{"compound": "YLiTe2", "space_group": "No. 156", "method": "DD-r²SCANH", "calculated Eg (direct) [eV]": 3.297}
{"compound": "cubic GaN", "system": "at 6 GPa", "method": "WC", "calculated Eg (direct) [eV]": 1.844, "experiment": "GaN (cubic, F-43m) at ambient pressure: band gap 3.3 eV"}
{"compound": "NbAlO4", "space_group": "No. 65", "system": "+1.5% uniaxial strain along [100]", "method": "DD-PBE0", "calculated Eg (direct) [eV]": 3.236}
{"compound": "InCdAlO4", "space_group": "No. 160", "method": "vdW-DF3-opt1", "calculated Eg (direct) [eV]": 1.104}
{"compound": "C4O6", "space_group": "No. 14", "method": "HISS", "calculated Eg (direct) [eV]": 5.893}
{"compound": "Ge6S2SeTe3", "space_group": "No. 12", "method": "optB88-vdW", "calculated Eg (direct) [eV]": 0.305}
{"compound": "ZnHg2Cd2S5", "space_group": "No. 160", "method": "GW (G0W0@r²SCAN)", "calculated Eg (direct) [eV]": 1.032}
{"compound": "Hf3SiO8", "space_group": "No. 121", "method": "HSE06", "calculated Eg (direct) [eV]": 6.562}
{"compound": "Zn4SeS2Te", "space_group": "No. 8", "system": "+1.2% uniaxial strain along [100]", "method": "DD-RSH-CAM", "calculated Eg (direct) [eV]": 2.039}
{"compound": "Li3Cl2At", "space_group": "Imm2", "system": "+1.2% biaxial strain in the (001) plane", "method": "HSE06", "calculated Eg (direct) [eV]": 4.284}
{"compound": "HfCaN2", "space_group": "No. 129", "method": "mBJ", "calculated Eg (direct) [eV]": 2.738}
{"compound": "Zn2Pb2S3Te", "space_group": "No. 6", "method": "HSE06", "calculated Eg (direct) [eV]": 2.466}
{"compound": "hexagonal ZnSe", "system": "+2% biaxial strain in the (11-20) plane", "method": "HSE06", "calculated Eg (direct) [eV]": 2.208, "experiment": "unstrained ZnSe (wurtzite, P63mc): band gap 2.8 eV (0 K, direct)"}
{"compound": "CdHg2Zn2Se5", "space_group": "R3m", "system": "on the lattice of CdHg2Zn2S5", "method": "mTASK", "calculated Eg (direct) [eV]": 1.098}
{"compound": "GeBi4Te7", "space_group": "P-3m1", "system": "-2.4% uniaxial strain along [11-20], other dimensions held", "method": "GW (G0W0@PBEsol)", "calculated Eg (direct) [eV]": 0.724, "experiment": "unstrained GeBi4Te7 (P-3m1): band gap 0.21 eV (powder, temperature dependence of resistivity in the intrinsic region)"}
{"compound": "IrPS", "space_group": "P213", "method": "r²SCAN+rVV10", "calculated Eg (direct) [eV]": 2.623}
{"compound": "AsSb3Se4Te2", "space_group": "Pm", "method": "r²SCAN+rVV10", "calculated Eg (direct) [eV]": 0.374}
{"compound": "SnIn2MgAs4", "space_group": "No. 121", "system": "+1.5% biaxial strain in the (001) plane, other dimensions held", "method": "MS2", "calculated Eg (direct) [eV]": 0.337}
{"compound": "SnAlO3", "space_group": "No. 162", "system": "on the lattice of AlGeO3", "method": "WC", "calculated Eg (direct) [eV]": 2.736}
{"compound": "PNSe", "space_group": "No. 145", "method": "DSH", "calculated Eg (direct) [eV]": 3.285}
{"compound": "Mo2W2S7Se", "space_group": "No. 156", "system": "+1.5% biaxial strain in the (0001) plane", "method": "optB88-vdW", "calculated Eg (direct) [eV]": 1.092}
{"compound": "InAl3Sb4", "space_group": "Pmm2", "method": "HSE06", "calculated Eg (direct) [eV]": 1.663}
{"compound": "GaAuTe2", "space_group": "No. 1", "method": "PBEsol+D3", "calculated Eg (direct) [eV]": 0.820}
{"compound": "Zn2MgBeS4", "space_group": "No. 111", "system": "-1.5% biaxial strain in the (100) plane, other dimensions held", "method": "HSE06", "calculated Eg (direct) [eV]": 4.251}